At the GGA-PBEsol level, HfSnSi2O8 in I-4m2 shows a density of 6.213 g/cm³, a mean distance to the nearest neighbour of 1.713 Å, a lattice constant a of 6.541 Å, a lattice constant c of 6.014 Å and a mean distance from the Sn site to its 8 nearest neighbours of 2.190 Å.

According to r²SCAN, CoPdSbAs in Pmm2 has a density of 8.840 g/cm³, a mean distance to the nearest neighbour of 2.494 Å and a mean distance from the Sb site to its 6 nearest neighbours of 2.621 Å.

At the PBE+D3(BJ) level, AsVSe4 in P-6m2 shows a density of 5.858 g/cm³, a mean distance to the nearest neighbour of 2.575 Å, a lattice constant a of 3.355 Å, a lattice constant c of 12.85 Å and a mean distance from the As site to its 6 nearest neighbours of 2.649 Å.

According to PBE+D3(BJ), MoSSe in P-6m2, #187 (ordered P-6m2 structure with 30% unlike-atom pairs) has a density of 6.211 g/cm³ and a mean distance to the nearest neighbour of 2.464 Å.

According to PBE+D3(BJ), NaInCl$_{4}$ in C2/m, #12 has a density of 3.030 g/cm³, a mean distance to the nearest neighbour of 2.566 Å, a lattice constant a of 11.86 Å, a lattice constant b of 3.857 Å, a lattice constant c of 6.875 Å and a β of the conventional cell of 103.0 °.

According to GGA-PBE, ordered InAs$_{0.625}$Sb$_{0.375}$ in Pm, #6 has a density of 5.353 g/cm³, a mean distance to the nearest neighbour of 2.714 Å, a lattice constant a of 9.013 Å, a lattice constant b of 4.499 Å, a lattice constant c of 12.69 Å and a β of the conventional cell of 90.06 °.

At the DFT-LDA level, PbNi$_{3}$S$_{4}$ in Pmmm, #47 shows a density of 5.983 g/cm³, a mean distance to the nearest neighbour of 2.224 Å, a lattice constant a of 3.288 Å, a lattice constant b of 3.426 Å, a lattice constant c of 12.60 Å and a mean distance from the Ni site to its 4 nearest neighbours of 2.151 Å.

According to r²SCAN, Sn3P2 in Pn-3m has a density of 4.919 g/cm³, a mean distance to the nearest neighbour of 2.841 Å, a lattice constant a of 6.560 Å and a mean distance from the Sn site to its 4 nearest neighbours of 2.841 Å.

At the GGA-PBEsol level, FeB2 in P6/mmm shows a density of 6.077 g/cm³, a mean distance to the nearest neighbour of 1.900 Å, a lattice constant a of 3.033 Å, a lattice constant c of 2.656 Å and a mean distance from the Fe site to its 12 nearest neighbours of 2.198 Å. Experiment gives it a = 3.045, c = 3.035 Å (diffraction).

According to GGA-PBE, AgCuAl$_{4}$ in P4/mmm, #123 has a density of 4.312 g/cm³, a mean distance to the nearest neighbour of 2.540 Å, a lattice constant a of 4.112 Å, a lattice constant c of 6.363 Å and a mean distance from the Ag site to its 10 nearest neighbours of 2.792 Å.

According to GGA-PBEsol, MnN in P63/mmc (remark: not the ground state) has a density of 7.195 g/cm³, a mean distance to the nearest neighbour of 2.000 Å, a lattice constant a of 2.741 Å, a lattice constant c of 4.890 Å and a shortest distance from Mn to another atom of 2.000 Å.

According to GGA-PBEsol, InGa$_{2}$N$_{3}$ in C222$_{1}$, #20 has a density of 6.499 g/cm³, a mean distance to the nearest neighbour of 1.985 Å, a lattice constant a of 4.678 Å, a lattice constant b of 13.89 Å, a lattice constant c of 4.660 Å and a mean distance from the N site to its 4 nearest neighbours of 2.020 Å.

At the GGA-PBEsol level, Rh4CuCoO8 in F-43m (-2.25% uniaxial strain along [001]) shows a density of 7.329 g/cm³, a mean distance to the nearest neighbour of 1.980 Å, a shortest distance from Co to its first shell of neighbours of 1.937 Å, a longest distance from Co to its first shell of neighbours of 1.937 Å and a mean transverse strain of 0.908 %.

At the r²SCAN level, PtZn in R-3m, #166 shows a density of 14.78 g/cm³, a mean distance to the nearest neighbour of 2.639 Å, a lattice constant a of 2.866 Å, a lattice constant c of 12.33 Å and a mean distance from the Zn site to its 12 nearest neighbours of 2.753 Å.

According to r²SCAN, ScPb2TaO6 in P4/mmm (started as Pmmm) has a density of 9.065 g/cm³, a mean distance to the nearest neighbour of 2.145 Å, a lattice constant a of 4.056 Å, a lattice constant c of 8.197 Å and a shortest distance from Pb to another atom of 2.713 Å.

At the DFT-LDA level, RuNi2Cu in Cmmm shows a density of 10.50 g/cm³, a mean distance to the nearest neighbour of 2.487 Å, a lattice constant a of 5.019 Å, a lattice constant b of 7.144 Å, a lattice constant c of 2.487 Å and a mean distance from the Ru site to its 12 nearest neighbours of 2.507 Å.

At the GGA-PBE level, Ru$_{2}$PtCoSi$_{4}$ in Pm, #6 shows a density of 8.734 g/cm³, a mean distance to the nearest neighbour of 2.380 Å, a lattice constant a of 5.593 Å, a lattice constant b of 3.056 Å, a lattice constant c of 6.323 Å and a β of the conventional cell of 90.34 °.

At the GGA-PBEsol level, CeIrAs in P63/mmc shows a density of 11.42 g/cm³, a mean distance to the nearest neighbour of 2.670 Å, a lattice constant a of 4.254 Å, a lattice constant c of 7.555 Å and a mean distance from the Ir site to its 3 nearest neighbours of 2.456 Å.

At the GGA-PBEsol level, PdGe$_{2}$ in I4/mcm, #140 shows a density of 8.450 g/cm³, a mean distance to the nearest neighbour of 2.607 Å, a lattice constant a of 6.023 Å, a lattice constant c of 5.454 Å and a mean distance from the Ge site to its 15 nearest neighbours of 3.047 Å.

At the GGA-PBEsol level, ordered Sc$_{0.125}$Ga$_{0.375}$Al$_{0.5}$N in Pm, #6 shows a density of 4.374 g/cm³, a mean distance to the nearest neighbour of 1.913 Å, a lattice constant a of 5.524 Å, a lattice constant b of 3.185 Å, a lattice constant c of 10.23 Å and a β of the conventional cell of 90.26 °.

According to GGA-PBE, RbSrLaWO$_{6}$ in F-43m, #216 has a density of 6.103 g/cm³, a mean distance to the nearest neighbour of 2.210 Å, a lattice constant a of 8.636 Å and a mean distance from the Rb site to its 12 nearest neighbours of 3.061 Å.

According to PBE+D3(BJ), AuGaS$_{2}$ in P-6m2, #187 has a density of 5.992 g/cm³, a mean distance to the nearest neighbour of 2.384 Å, a lattice constant a of 4.061 Å, a lattice constant c of 19.26 Å and a mean distance from the S site to its first shell of neighbours of 2.481 Å.

At the GGA-PBEsol level, YLuZr2O7 in Imma shows a density of 6.614 g/cm³, a mean distance to the nearest neighbour of 2.119 Å, a lattice constant a of 7.345 Å, a lattice constant b of 7.348 Å, a lattice constant c of 10.39 Å and a mean distance from the Y site to its 8 nearest neighbours of 2.416 Å.

At the GGA-PBEsol level, ordered Sn$_{0.25}$Ge$_{0.625}$Si$_{0.125}$ in Aem2, #39 shows a density of 5.190 g/cm³, a mean distance to the nearest neighbour of 2.481 Å, a lattice constant a of 8.316 Å, a lattice constant b of 8.279 Å and a lattice constant c of 11.69 Å.